DFT results

## rhombohedral Co-Ni-In compound Co₂NiIn₂ in R3m, no. 160
AM05 results
electronic density of states near the Fermi level (within about 0.2 eV): 1.346 states/eV per atom
spin polarization near EF: -68.49 %
largest local magnetic moment (spin contribution): 1.518 Bohr magnetons

## hexagonal Zr-Co-Ga compound Zr₃Co₂Ga₃ in P-62m, no. 189
r²SCAN results
lattice constant a: 6.824 Å
unit cell dimension c: 3.299 Å
volumetric mass density: 7.499 g/cm³
average nearest-neighbor distance ⟨dNN⟩: 2.644 Å
d_min(Co–first shell): 2.626 Å
longest Co bond length in the first coordination shell: 2.673 Å

## W2CoPtNi2 in P4mm
PET-OMat-S (machine-learned potential) results
lowest q = 0 optical phonon frequency ν_opt (minus sign if imaginary): 77.02 cm^-1

## C4H10N4O2 in P-1
rVV10 results
remark: doubtful: the cell isn't fully relaxed
atomic volume: 8.3 Å³ per atom
measured: volume = 8.77 Å³/atom (295 K, diffraction)

## monoclinic TaNb₃N₄ (tantalum niobium nitride) in P2₁/m, no. 11
SevenNet-l3i5 (machine-learned potential) results
lowest q = 0 optical phonon frequency ν_opt (minus sign if imaginary): 43.80 cm^-1

## hexagonal Y-Cu-Pb compound YCuPb in P6₃/mmc, no. 194
SevenNet-0 (machine-learned potential) results
incompressibility: 66 GPa

## monoclinic Be₂F₃I in Cm, no. 8, +0.5% uniaxial strain along [010]
r²SCAN+D3(BJ) results
atomic volume: 18.7 Å³ per atom

## cubic Sc₂GeSe₄ in Fd-3m, no. 227
HSE results
remark: doubtful
electron band mass: 0.47 m_0